{"formula": "ZnCdHg3STe4", "sg": "Cm", "xc": "r2SCAN+D3(BJ)-ATM", "V/N [Å^3/atom]": 31.5}
{"formula": "MgBi2F8", "sg": "C2/m", "xc": "r2SCAN meta-GGA", "V/N [Å^3/atom]": 14.3}
{"formula": "PdAu2Zn2", "sg": "R-3m, #166", "case": "at a pressure of 4.5 GPa", "xc": "SevenNet-0 (machine-learned potential)", "V/N [Å^3/atom]": 15.4}
{"formula": "TaRhNiCu", "sg": "I-4m2, #119", "xc": "HSE12s", "V/N [Å^3/atom]": 13.2}
{"formula": "LaCuAs", "sg": "P-6m2", "xc": "DFT (PBEsol)", "V/N [Å^3/atom]": 20.8}
{"formula": "MnWO4", "sg": "P-1, #2", "xc": "DFT (PBEsol)", "remark": "not the ground state; doubtful: it relaxed to a cell whose proportions differ from the given one's by over 8%", "V/N [Å^3/atom]": 11.2, "observed": "MnWO4 (P2/c): volume = 11.58 Å³/atom (diffraction)"}
{"formula": "Ti3Co2Cu", "sg": "P4/mmm, #123", "case": "(001)-plane biaxial strain: +1.5%", "xc": "EAM (force field)", "V/N [Å^3/atom]": 14.4}
{"formula": "SnSe2", "sg": "R-3m, #166", "case": "at a pressure of 1.5 GPa", "xc": "rVV10", "V/N [Å^3/atom]": 26.4, "observed": "SnSe2 (P-3m1) at ambient pressure: volume = 25.73 Å³/atom (diffraction)"}